Compound	Space group	expt.	Functional	Remark	Computed band gap [eV]
orthorhombic Ba2SiO4	Pnma	-	DD-r²SCANH with spin-orbit coupling	-	7.96
ThCo2	P6/mmm	-	r²SCAN+rVV10	-	0.00
monoclinic NaSiSe2	P2/c	-	r2SCAN	-	2.88
tetragonal CoSr2BON	P4/nmm	-	r²SCAN+rVV10	-	0.00
beta-trigermanium tetranitride	P63/m	-	HSE06	-	3.70
KSrPtIrO6	P21/m	-	HSE06	-	1.47
Pb8Tb18NiI18	P-3m1	-	HSE06	4f levels left out	0.00
monoclinic V2Mg3O5	C2/m	-	r²SCANh	-	2.96
trigonal Be8MgC3N2	P-3m1	-	HSE06	-	2.55
NaLiCaSiTe4	P21/m	-	HSE06	-	1.63
perovskite VCdO3	Pnma	-	r²SCAN+U	-	0.52
ZnAl6As4Se4	I-42m	-	r²SCAN+rVV10	-	2.12
monoclinic CrY8Sr3F32	Pm	-	r²SCAN0	-	5.42
triclinic Ta11ZrHfBi3O36	P1	-	r²SCANh	-	4.32
orthorhombic copper(I) tetrathiophosphate	Pmn21	-	HSE06	-	2.26
orthorhombic trilithium tantalate	Pmn21	Li3TaO4 (alloy, Fm-3m): band gap = 4.65 eV	HSE06	-	7.02